We ran r²SCAN on Pd2ZrMg in Cmmm (+4.5% biaxial strain parallel to (100)) and found that its unit-cell edge length a is 6.349 angstrom, its mean nearest-neighbor separation is 2.856 angstrom and its perpendicular strain ε⊥ along the (100) normal is -4.799 %.
We ran HSE06 on ordered Ba1.5Ca0.5GeO4 in P-3m1 and found that its unit-cell edge length a is 5.911 angstrom, its unit cell dimension c is 7.475 angstrom and its ρ_calc is 5.325 g/cm3.
When Cu3NiCo4 in R-3m (pressurized to 7.5 GPa) is calculated with PBEsol, the unit-cell edge length a is 4.908 angstrom, the unit cell dimension c is 12.03 angstrom, the ρ_calc is 9.628 g/cm3, the mean nearest-neighbor separation is 2.454 angstrom, the shortest bond length from Co to its first coordination sphere is 2.454 angstrom and the maximum distance from Co to its first-shell neighbors is 2.455 angstrom.
When CaLaSe2 in P4/mmm is calculated with r²SCAN, the unit-cell edge length a is 4.265 angstrom, the unit cell dimension c is 6.043 angstrom, the ρ_calc is 5.090 g/cm3, the mean nearest-neighbor separation is 3.016 angstrom, the shortest bond length from Ca to its first coordination sphere is 3.016 angstrom and the maximum distance from Ca to its first-shell neighbors is 3.021 angstrom.
We ran r²SCAN on Zr5Si4 in R-3m (+2.25% biaxial strain parallel to (0001)) and found that its unit-cell edge length a is 4.050 angstrom, its unit cell dimension c is 38.98 angstrom, its ρ_calc is 5.114 g/cm3, its mean nearest-neighbor separation is 2.673 angstrom, its shortest bond length from Si to its first coordination sphere is 2.615 angstrom and its maximum distance from Si to its first-shell neighbors is 2.778 angstrom. Experimentally, unstrained Zr5Si4 (P41212) has a density of 5.682 g/cm³ (X-ray).
When BaGe3O4 in P-62c is calculated with r²SCAN, the unit-cell edge length a is 7.417 angstrom, the unit cell dimension c is 5.704 angstrom, the ρ_calc is 5.123 g/cm3, the mean nearest-neighbor separation is 2.016 angstrom, the shortest bond length from Ba to its first coordination sphere is 2.746 angstrom and the maximum distance from Ba to its first-shell neighbors is 2.852 angstrom.
When C8H16N2O8S2 in P-1 (-1% uniaxial strain along [001]) is calculated with HSE06+D3, the unit-cell edge length a is 5.257 angstrom, the b is 6.549 angstrom, the unit cell dimension c is 10.32 angstrom, the ρ_calc is 1.700 g/cm3, the mean nearest-neighbor separation is 1.141 angstrom and the shortest bond length from S to its first coordination sphere is 1.336 angstrom. When C8H16N2O8S2 (P-1) is measured, a = 5.254, b = 6.59, c = 10.342 Å (single crystal, 125 K, single-crystal X-ray diffraction, on the paper's own axes).
When AlCo3Mn2 in Cmmm (-1% [001] uniaxial strain) is calculated with PBEsol, the unit-cell edge length a is 3.967 angstrom, the b is 11.91 angstrom, the unit cell dimension c is 2.813 angstrom, the ρ_calc is 7.838 g/cm3, the mean nearest-neighbor separation is 2.419 angstrom and the shortest bond length from Al to its first coordination sphere is 2.432 angstrom.